With PBEsol, we obtain for Pb<sub>3</sub>S<sub>2</sub>Se (space group I4/mmm) a lattice constant a of 4.221 Å and a lattice constant c of 17.89 Å.

With LDA, we obtain for LiTiPO<sub>5</sub> (space group Pnma) a lattice constant a of 7.257 Å, a lattice constant b of 6.338 Å and a lattice constant c of 7.143 Å. Experiment gives LiTiPO5 (Pnma) a = 7.401, b = 6.375, c = 7.235 Å (diffraction, on the paper's own axes).

With PBEsol, we obtain for F substituting for O in NiO (space group R-3m) (1 in 14) a lattice constant a of 2.935 Å, a lattice constant c of 7.118 Å, a mean distance from the doped site to its 6 nearest neighbours of 2.158 Å and a change in volume per atom of 1.264 %.

Calculations on a sheet of ZrS3 with PBEsol yield a lattice constant a of 3.602 Å, a lattice constant b of 5.079 Å, a mean distance to the nearest neighbour of 2.336 Å, a height between the outermost atoms of 5.860 Å and a mean distance from Zr to its 8 nearest neighbours of 2.619 Å.

With r2SCAN, we obtain for C<sub>P</sub> (next to 4 Ga) in ordered Ga<sub>0.75</sub>Al<sub>0.25</sub>P (space group P-4m2) (sublattice concentration 1/16) a lattice constant a of 3.812 Å, a lattice constant c of 10.86 Å, a mean distance from the doped site to its 4 nearest neighbours of 2.030 Å and a change in volume per atom of -2.981 %.

With PBE, we obtain for As<sub>P</sub> (next to 4 Ga) in ordered In<sub>0.4</sub>Ga<sub>0.6</sub>P (space group Cm) (sublattice concentration 1/15) a lattice constant a of 6.972 Å, a lattice constant b of 20.20 Å, a lattice constant c of 4.022 Å, a mean distance from the doped site to its 4 nearest neighbours of 2.491 Å and a change in volume per atom of 0.844 %.

With PBE, we obtain for Ag<sub>5</sub>Pb<sub>2</sub>O<sub>6</sub> (space group P-31m) a lattice constant a of 6.056 Å and a lattice constant c of 6.503 Å. In experiments on it, a = 5.941, c = 6.435 Å (diffraction).

Calculations on Sc<sub>2</sub>AlN<sub>3</sub> (space group C2/m) with PBE yield a lattice constant a of 16.10 Å, a lattice constant b of 3.101 Å, a lattice constant c of 5.407 Å and a β of the conventional cell of 109.2 °.

Calculations on Al<sub>Si</sub> in ordered MgSn<sub>0.5</sub>Si<sub>0.5</sub>O<sub>3</sub> (space group R3) (sublattice concentration 1/7) with r2SCAN yield a lattice constant a of 5.037 Å, a lattice constant c of 13.68 Å, a mean distance from the doped site to its 6 nearest neighbours of 1.921 Å and a change in volume per atom of 0.746 %.

Calculations on Sb<sub>Se</sub> (site 2 of 3) in ordered In<sub>0.75</sub>Ga<sub>0.25</sub>Se<sub>0.75</sub>S<sub>0.25</sub> (space group P3m1) (sublattice concentration 1/12) with PBE+D3(BJ) yield a lattice constant a of 3.964 Å, a lattice constant c of 16.05 Å, a mean distance from the doped site to its 3 nearest neighbours of 2.611 Å and a change in volume per atom of 0.797 %.

With PBEsol, we obtain for Pt substituting for Pd in Pd (space group Fm-3m) (1 in 27) a lattice constant a of 3.878 Å, a mean distance from the doped site to its 12 nearest neighbours of 2.742 Å and a change in volume per atom of 0.089 %.

With PBE, we obtain for Fe<sub>Ti</sub> (site 3 of 3) in Ba<sub>2</sub>SrTi<sub>3</sub>O<sub>9</sub> (space group P3m1) (sublattice concentration 1/6) a lattice constant a of 5.683 Å, a lattice constant c of 7.013 Å, a mean distance from the doped site to its 3 nearest neighbours of 1.869 Å and a change in volume per atom of -0.338 %.

With PBEsol, we obtain for Cu<sub>Ni</sub> in PtNiF<sub>4</sub> (space group Cmmm) (sublattice concentration 1/4) a lattice constant a of 6.807 Å, a lattice constant b of 7.031 Å, a lattice constant c of 3.164 Å, a mean distance from the doped site to its 6 nearest neighbours of 2.062 Å and a change in volume per atom of 0.236 %.

With PBE, we obtain for a 2D sheet of Sb<sub>2</sub>Se<sub>3</sub> a lattice constant a of 4.037 Å, a lattice constant b of 10.60 Å and a height between the outermost atoms of 5.805 Å.

Calculations on Ga substituting for Au in AgAu2 (space group Immm) (5.56% Ga) with PBEsol yield a lattice constant a of 2.828 Å, a lattice constant b of 4.180 Å, a lattice constant c of 8.531 Å, a mean distance from the doped site to its 12 nearest neighbours of 2.858 Å and a change in volume per atom of -0.197 %.

With PBE+D3(BJ), we obtain for Bi<sub>Mo</sub> (next to 6 Se) in ordered MoSe<sub>1.5</sub>Te<sub>0.5</sub> (space group P3m1) (sublattice concentration 1/8) a lattice constant a of 3.446 Å, a lattice constant c of 12.71 Å, a mean distance from the doped site to its 6 nearest neighbours of 2.770 Å and a change in volume per atom of 4.905 %.

With r2SCAN+D3(BJ), we obtain for Bi<sub>3</sub>Sb<sub>3</sub>Se<sub>4</sub>Te<sub>5</sub> (space group P1) a lattice constant a of 4.219 Å, a lattice constant b of 10.54 Å and a lattice constant c of 11.17 Å.

Calculations on Se<sub>S</sub> (site 4 of 4) in 6R-TaS<sub>2</sub> (sublattice concentration 1/16) with r2SCAN+rVV10 yield a lattice constant a of 3.354 Å, a lattice constant c of 36.17 Å, a mean distance from the doped site to its 3 nearest neighbours of 2.615 Å and a change in volume per atom of 1.173 %.

With PBE, we obtain for Bi<sub>As</sub> in tetragonal Mn<sub>2</sub>As (sublattice concentration 1/8) a lattice constant a of 3.662 Å, a lattice constant c of 6.362 Å, a mean distance from the doped site to its 9 nearest neighbours of 2.743 Å and a change in volume per atom of 3.620 %.

With r2SCAN+D3(BJ), we obtain for NbTiS<sub>4</sub> (space group P-6m2) a lattice constant a of 3.332 Å and a lattice constant c of 12.09 Å.

With PBE, we obtain for In<sub>4</sub>NP<sub>2</sub>Sb (space group P-4m2) a lattice constant a of 4.184 Å and a lattice constant c of 11.66 Å.

Calculations on Ga<sub>Sn</sub> (site 1 of 3) in WSn<sub>3</sub>O<sub>8</sub> (space group Pmmm) (x_Ga = 11.1%) with PBEsol (remark: doubtful: the cells may differ in a second way, such as a distortion that only some of them made, so their differences needn't come from the stated change) yield a lattice constant a of 3.125 Å.

Calculations on Ca<sub>2</sub>VN<sub>3</sub> (space group C2/c) with PBEsol yield a lattice constant a of 5.542 Å, a lattice constant b of 10.32 Å, a lattice constant c of 11.50 Å, a density of 3.499 g/cm³, a mean distance to the nearest neighbour of 1.986 Å and a β of the conventional cell of 92.23 °. As measured, it has a = 5.595, b = 10.41, c = 11.622 Å (powder, 293 K, diffraction, on the paper's own axes).

Calculations on F<sub>O</sub> in ferroelectric LiNbO<sub>3</sub> (space group R3c) (sublattice concentration 1/24) with r2SCAN yield a lattice constant a of 5.147 Å, a lattice constant c of 13.90 Å, a mean distance from the doped site to its 4 nearest neighbours of 2.194 Å and a change in volume per atom of 0.564 %.